Computed values

Bi segregated to a substitutional site at the Σ5 (210)[001] STGB in fcc Al, one Bi atom per 0.18 nm² of boundary, pulled along its normal at 0 K with the lateral lattice held, 32-site bicrystal 4.0 Å across at its narrowest with boundaries 15 Å apart | DFT (PBEsol) (remark: not checked against measurements) | last normal stress before it first gives way 6.3 GPa
oxidation of the Si–Ge linkage in the SiGe model compound SiH2(OH)–GeH3 with AcOOH in H2O, 3 further explicit waters, etchant at 1 mol/L, multistep oxidation | ωB97M-V/C-PCM//B3LYP-D4 (remark: this method missed its lab check; the change with temperature is unreliable; ωB97M-V's barriers for Ge and SiGe are far above those from measured etch rates) | common logarithm of the transition-state theory (TST) rate per bond per second in 1 molar etchant at 80 °C -1.2
HfCp2Cl2 adsorbed on bare W(110), coverage 0.88 per nm², intact | vdW-DF2 (remark: the same calculation in r2SCAN+rVV10 missed its lab check; at best metastable, as a reacted form is lower in r2SCAN+rVV10) | adsorption energy, defined as E(adsorbate/surface) − E(surface) − E(free adsorbate) -0.72 eV
IrAl(110)/Pca2_1-ZrO2(001)/IrAl(110) heterostructure under short-circuit boundary conditions, 8 cation planes thick, CsCl-type IrAl strained to fit the film, abrupt single-domain model, polarization counted from cubic fluorite | PBEsol on r2SCAN+rVV10 geometries (remark: not checked against measurements; sensitive to the k-mesh) | normal component of the electric field within the film (negative if directed against the polarisation) 0.6 MV/cm
amorphous Al2O3 film on amorphous InGa3Zn2O8, Zn atom (bonded to 4 O at 1.87 to 2.26 Å; 2.3 Å from the defect's centre; 0.8 Å into the amorphous InGa3Zn2O8 from the interface) at a Ga vacancy with added 2 H (charge -1; 2.4 Å into the amorphous InGa3Zn2O8 from the interface) in a stack | r2SCAN ΔSCF on HSE06 geometries (remark: atoms' shifts narrowly missed their lab check; one small model of the interface; includes a wider rearrangement of the stack) | Zn 2p core-level shift (CLS) referenced to the same atom in the defect-free cell -0.48 eV
freestanding (001)-oriented tetragonal HfO2 (P42/nmc) thin film with a thickness of 6 cation layers, indexed on a 3.6 × 3.6 × 5.2 Å cell, in-plane lattice relaxed, with areas as cut, bare | r2SCAN+rVV10 (remark: not checked against measurements; the film left that phase as it relaxed, and what it became depends on the search) | lower principal in-plane strain from the bulk's lattice (positive if tensile) -6.49 % | higher principal in-plane strain from the bulk's lattice (positive if tensile) 7.50 % | energy gained by relaxing the in-plane lattice 147.8 meV per cation
Zr single atom + V_S(top) in free-standing 1H-WS2 monolayer | HSE06+rVV10 on r2SCAN+rVV10 geometries (remark: the same calculation in r2SCAN+rVV10 missed its lab check) | E_bind at the most favourable binding site, free-atom reference, positive when bound 6.73 eV | saddle-point energy for passing through, measured from the free-atom limit 0.19 eV | relative energy of the deepest site (zero: adatom on pristine sheet) -4.39 eV | energy difference between the penetration transition state and an adatom on the pristine sheet, positive if the transition state is higher 2.54 eV
F-transfer step from adsorbed Al(CH3)F to the Mo(321) surface, Al(CH3)F* → Al(CH3)* + F* | harmonic transition-state theory on RPBE//rev-vdW-DF2 | decadic logarithm of the forward rate coefficient in s⁻¹ at 200 °C 11.8 | decadic logarithm of the forward rate coefficient in s⁻¹ at 300 °C 11.9 | decadic logarithm of the forward rate coefficient in s⁻¹ at 400 °C 12.1 | log10 of the backward rate constant in site⁻¹ s⁻¹ at 300 °C and unit coverages 10.3
fivefold-coordinated site on the α-AlF3 (01-12) surface, reaction Al* + 3 F* + 2 NMe3(g) → Al vacancy + AlF3(NMe3)2(g) at a top Al atom (originally bonded to 5 F), 1.92 nm² cell | ωB97M-V//r2SCAN+rVV10 (remark: not checked against measurements) | total reaction energy per atom removed 2.35 eV
diamond cubic Si, complex of substitutional silver and an interstitial hydrogen atom, charge +1, spin 1/2, about C1 symmetry, nucleus: Si with 4 Si at 2.35 to 2.36 Å, 3.74 Å from the atom with the most spin | DD-PBE0 on HSE06 geometries | spin-up minus spin-down electron count in the atom's Voronoi cell 0.030 electrons
bare (0001) face of ruthenium, inhibitor layer of benzaldehyde (bound by benzaldehyde → C7H5O* + ½ H2), 1.57 nm² cell | optB88-vdW//r2SCAN+rVV10 (remark: r2SCAN+rVV10 missed its lab check on layers' densities and losses) | saturation density of molecules, until sites are exhausted or further molecules bind over 2.0 eV more weakly than the first 2.5 molecules per nm²
ZrO2 (polar orthorhombic, No. 29) doped with Ga on 3.12% of cation sites and F on 1.56% of anion sites, stress-free, one quasi-random Zr31GaO63F cell, lowest unconstrained path found for polarization reversal in 32 formula units | r2SCAN+rVV10 | volume per cation site (TS) 33.96 Å3 | calculated bandgap energy (at the transition state) 4.59 eV
InAl7N8 (space group Cm), interstitial zinc atom, an ordered alloy, with the pure elements as reservoirs | hybrid DFT (HSE06) (remark: a lower state may be missing; not checked against measurements) | energy of defect formation with the Fermi level at the gap centre 4.14 eV | ground-state defect charge for EF − EV = Eg/2 2 e | formation energy at the VBM for charge state +2 -0.41 eV | formation energy at the VBM for charge state 0 7.12 eV
interstitial H in amorphous Ga-Zn oxide (Ga:Zn = 1:2), mean over 6 sites with 1 Ga + 2 Zn around the hydroxyl's O | hybrid DFT (HSE06) (remark: a learned potential made the glass; not checked against measurements) | minimum single-hop proton migration barrier to another O, q = +1 0.52 eV
net deposition reaction MoCl4 (g) + 4⁄3 Si3H8 (g) -> MoSi2 (s) + 2 SiCl2 (g) + 16⁄3 H2 (g) | RPBE//rev-vdW-DF2 (remark: this method missed its lab check, putting depositions too far uphill) | ΔE_elec of reaction -1.14 eV | reaction Gibbs energy at 200 °C with all gaseous species at partial pressures of 1 bar -3.92 eV | reaction Gibbs energy at 300 °C with all gaseous species at partial pressures of 1 bar -4.44 eV | reaction Gibbs energy at 400 °C with all gaseous species at partial pressures of 1 bar -4.95 eV
the gas-phase reaction ScBr3 + H2O → ScBr2(OH) + HBr | transition-state theory on ωB97M-V//PBE0-D3(BJ) (remark: not checked against measurements; the saddle lies below the separated products; the reactants first form a complex; the barrier from the reactants' complex may be much higher) | log10 of the pseudo-first-order rate constant in s⁻¹ at 100 Pa of co-reactant and 200 °C 5.3 | log10 of the pseudo-first-order rate constant in s⁻¹ at 100 Pa of co-reactant and 300 °C 5.7 | log10 of the pseudo-first-order rate constant in s⁻¹ at 100 Pa of co-reactant and 400 °C 5.8
Pd7P3 (space group R-3), r2SCAN structure | LAK + Boltzmann transport with a constant mean free path (remark: not checked against measurements) | three-axis average of the transverse orbital MR at a field-mean free path product of 100 T nm 3.3 % | three-axis average of the transverse orbital MR at a field-mean free path product of 1000 T nm 74 % | longitudinal orbital magnetoresistance Δρ/ρ at Bℓ = 100 T nm, averaged over three axes 2.0 % | longitudinal orbital magnetoresistance Δρ/ρ at Bℓ = 1000 T nm, averaged over three axes 32 %
amorphous Si3N4 with 4.3 NH2 and 4.3 NH per nm², reaction NH2* + butanal → N=C4H8* + H2O, 1.16 nm² cell, gas at 10 Pa | transition-state theory on r2SCAN+rVV10 (remark: this method missed its lab check on sticking probabilities; its edge-sharing tetrahedra may be unusually reactive; one patch of a glass that a learned potential made; the slab has a lower form; with estimated vibrations) | log10 of the net rate per site in s⁻¹ at 150 °C, for this reaction in the absence of competing ones -11.7 | log10 of the net rate per site in s⁻¹ at 250 °C, for this reaction in the absence of competing ones -9.8 | log10 of the net rate per site in s⁻¹ at 350 °C, for this reaction in the absence of competing ones -8.4 | log10 of the net rate per site in s⁻¹ at 450 °C, for this reaction in the absence of competing ones -7.5
a-InGaZnO4 model prepared by cooling at 3 K/ps, O vacancy (charge +1; the missing O was bonded to 2 In and 1 Zn; nearest metals In at 2.0 Å, In at 2.1 Å, Zn at 2.1 Å, Ga at 2.9 Å and Zn at 3.4 Å) | hybrid DFT (HSE06) (remark: not checked against measurements; a learned potential made the glass) | energy measured from the midpoint of the two neighbouring charge states' energies (never thermodynamically stable if positive) 0.33 eV
perovskite GdScO3, (001) film at +1% biaxial strain, space group P21/m, pseudocubic axes a ≤ b, single domain at 0 K and fixed strain | r2SCAN+rVV10 with PBEsol's Born charges and ε∞ (remark: not checked against measurements) | smallest principal static dielectric constant εs,min 21.5 | intermediate principal component of the diagonalized static dielectric tensor 25.9 | largest eigenvalue of the static dielectric tensor 28.9
AlN (space group P63mc), N primary knock-on atom (PKA), wurtzite structure, bonded to 4 Al, 192-atom cell at 0 K, kicked about 3° off [000-1], 3° from pointing at a bonded neighbour, on a line that passes 0.1 Å from the Al atom 1.9 Å ahead, one trajectory after a recoil of 117 eV | PBEsol on r2SCAN geometries (remark: not checked against measurements) | trajectory's peak potential energy above that of the defect-free crystal 73.47 eV
CH2NH(ads) → CH2N(ads) + H(ads) on HfSi(210) (Si termination, b < c < a setting) | rev-vdW-DF2 | N-H bond length in the transition state (breaking bond) 1.46 Å | magnitude of the TS imaginary frequency with the slab atoms held fixed 1269 cm-1 | net Bader charge on the adsorbate in the activated complex -1.49 e | ZPE(TS) − ZPE(reactant state) -0.20 eV
amorphous WO3 with 4.1 OH per nm² (a model of tungsten's native oxide), carrying the product of O-H* + MoO2Cl2 → O-MoO2Cl* + HCl, reaction MoO2Cl* + H2 → MoHO2* + HCl, 1.46 nm² cell, gas at 10 Pa | transition-state theory on r2SCAN+rVV10 (remark: not checked against measurements; a lower path may exist; one patch of a glass that a learned potential made; the precursor's own reaction is doubtful) | activation energy for reaction out of the adsorbed state from the Arrhenius equation at 250 °C 1.30 eV | lg(A/s⁻¹) for the forward reaction of the adsorbed reactant, T = 250 °C 9.4 | log10 of the forward rate constant from the adsorbed state (s⁻¹) at 250 °C -3.2 | log10 of the reverse rate constant in s⁻¹ at 250 °C 9.7 | decadic logarithm of the reaction probability per incident molecule at 250 °C -15.5
surface reaction CHNH_ads → CH_ads + NH_ads over Cu(111) | RPBE//rev-vdW-DF2 (remark: not checked against measurements) | energy change of the surface reaction, each species adsorbed on its own 0.89 eV
Heusler Cu2ZrAl (space group Fm-3m) | DFT (r2SCAN) | unit-cell edge length a 6.204 Å [measured: a = 6.216 Å]
gas-phase dissociative electron attachment e⁻ + AlMe2(nBu) → AlMe(nBu) + CH3⁻ | r2SCAN-D4//ωB97X-D3(BJ) (remark: not checked against measurements) | thermochemical reaction threshold ΔE(0 K) 3.39 eV
gaseous vinyltrimethylsilane (SiMe3(vinyl)), C atom (bonded to H, C and Si), isolated molecule | r2SCAN+rVV10 | C-H bond distance 1.09 Å | bond distance R(C–C) 1.33 Å | C-Si bond distance 1.87 Å
CH3C(CH)NC(CH3)N* → CH3C(CH)N* + CH3CN* on Al/Ni-terminated NiAl(110) | harmonic transition-state theory on r2SCAN+rVV10//rev-vdW-DF2 (remark: the same calculation in rev-vdW-DF2 missed its lab check on barriers) | decadic logarithm of the forward rate coefficient in s⁻¹ at 200 °C -0.5 | decadic logarithm of the forward rate coefficient in s⁻¹ at 300 °C 2.0 | decadic logarithm of the forward rate coefficient in s⁻¹ at 400 °C 3.7 | log10 of the backward rate constant in site⁻¹ s⁻¹ at 300 °C and unit coverages 2.1
tetragonal (P42/nmc) Hf0.5Zr0.5O2 co-doped with Y on 3.12% and Ga on 3.12% of the cation sites, with compensating vacancies on 1.56% of the O sites, stress-free, one quasi-random Hf15Zr15YGaO63 cell | DFT (PBEsol) (remark: the same calculation in r2SCAN+rVV10 missed its lab check; the tetragonal cell is distorted, and is tetragonal only on average; linear only in small fields) | mean static relative permittivity at constant strain 45.1 | minimum principal static dielectric constant (clamped, constant strain) 20.7 | median principal value of the static relative permittivity tensor, constant strain 46.4 | maximum principal value of the clamped static dielectric tensor (constant strain) 68.1
hydroxylated (101) surface of α-cristobalite SiO2 with 4.9 single silanol groups nm⁻², etch step (*NH)3SiF + H2O(g) → (*NH)2SiF(OH) + *NH2 (H2O breaking the Si-N back bond; NH in place of three of the site's O neighbours), 1.63 nm² cell | r2SCAN+rVV10 | transition-state Bader charge of the reacting Si atom 3.27 e | transition-state Bader charge of the reacting N atom -1.87 e | transition-state Bader charge of the reacting O atom -1.30 e | transition-state Bader charge of the reacting H atom 0.57 e
the aqueous conversion of [Pb(NH3)(H2O)5]²⁺ (distorted pentagonal pyramidal, singlet) to [Pb(NH3)(H2O)3]²⁺ (seesaw, singlet), balanced by liquid water | r2SCAN-D4/SMD//B3LYP-D4 with no outer waters (remark: not checked against measurements) | ΔG°(25 °C) -4.3 kJ/mol
gas-phase dissociation GaCl2(OMe)⁺ → GaCl2 + OCH3⁺ (rearranged) | ωB97M-V//ωB97X-D3(BJ) (remark: not checked against measurements) | ΔE_diss(0 K) 0.74 eV